Crystal, Space group, Case, Functional, Remark, Result, observed
hexagonal tungsten(VI) oxide, "P6/mmm, no. 191", -, DFT-PBE, -, ΔH_f -2.13 eV atom⁻¹, WO3 (P21/c): formation enthalpy -200 kcal/mol
palladium platinum nickel silicide (PdPtNi2Si4), "Pm, no. 6", [010] axis strained uniaxially by +1.5%, DFT (r2SCAN), -, cell parameter a 5.350 Å; b-axis lattice constant 3.494 Å; lattice parameter c 5.805 Å; density ρ 8.131 g/cm³; average nearest-neighbor distance 2.345 Å; shortest center-to-vertex distance in the Si coordination polyhedron 2.337 Å, -
SnGeSe2, -, "sheet, +2.4% biaxial strain in its plane", rev-vdW-DF2, -, hole effective mass m_h* harmonically averaged over directions 0.374 m_e; E(ε) − E(0) 7.134 meV atom⁻¹; average in-plane stress (tensile positive) 1.981 N/m, -
nickel gold silicide (NiAuSi4), "P4/mmm, no. 123", P = 6 GPa, revTPSS, doubtful, density of states within about 0.2 eV of the Fermi energy 0.365 states/eV per atom, -
CdZnO2, P3m1, +0.75% biaxial strain in the (0001) plane, DFT-PBE, without LO-TO splitting, highest Γ-point phonon frequency 502 cm⁻¹, -
NaGeI3, "R3m, no. 160", -, DFT (r2SCAN), -, hole effective mass m_h* harmonically averaged over directions 0.216 m_e, -
ZnSiSe3, -, two-dimensional (2D) nanosheet, DFT (LDA), -, ΔH_f -0.27 eV atom⁻¹, -
ordered Ta0.5Nb0.5C, "P-6, no. 174", -, AM05, -, calculated E_g 0.00 eV, -
InGaO3, R32, -, DFT-PBEsol, -, cell parameter a 5.279 Å; lattice parameter c 13.90 Å; density ρ 6.907 g/cm³; average nearest-neighbor distance 2.029 Å, -
GaAlN2, P3m1, -, DFT-PBE, -, cell parameter a 3.173 Å; lattice parameter c 20.54 Å; density ρ 4.625 g/cm³; average nearest-neighbor distance 1.926 Å; shortest center-to-vertex distance in the Al coordination polyhedron 1.908 Å; longest center-to-vertex distance in the Al coordination polyhedron 1.924 Å, -
WZ aluminum arsenide, -, biaxially strained by +1.5% in the (0001) plane, DFT-PBEsol, -, volume per atom 23.4 Å^3/atom, unstrained AlAs (F-43m): volume 22.67 Å³/atom (diffraction)
CdGeSe2, "P-6m2, no. 187", -, MACE-MPA-0 (machine-learned potential), doubtful: it includes the strain energy of another functional's geometry, ΔH_f -0.22 eV atom⁻¹, -